First-principles data

formula  symmetry  case  functional  result  experimental value
cubic caesium iodide (CsI)  #225  -  GGA-PBEsol  static permittivity 5  CsI (Pm-3m): static permittivity 6.59
orthorhombic BaPbZr₂O₆  #25  -  HSE06@PBE  calculated band gap 4.9 eV  -
tetragonal Ga₂Ir  #123  -  DFT-LDA  volume 17 Å³ per atom  Ga2Ir (Cmcm): volume 15.32 Å³/atom (diffraction)
tetragonal CuGeO₂  #129  -  DFT-LDA  volume 13 Å³ per atom  -
tetragonal Y₂ScInN₄  #139  -  GGA-PBE  volume 14 Å³ per atom  -
CuO  P42/mmc  +1.5% biaxial strain in the (001) plane  r²SCAN  density of states within about 0.2 eV of the Fermi level 0.542 states/eV per atom; mean Fermi velocity 3.034 10⁵ m/s  -
Na2LiF3  P-3m1  +1% biaxial strain in the (0001) plane  HSE06@PBE  calculated band gap 8.7 eV  -
tetragonal SrTi₂SnS₆  #123  at 6 gigapascals  GGA-PBEsol  lattice constant a 4.600 Å; lattice constant c 9.204 Å; density 4.216 g/cm³; mean distance to the nearest neighbour 2.488 Å; shortest distance from Sn to its first shell of neighbours 3.220 Å; longest distance from Sn to its first shell of neighbours 3.252 Å  -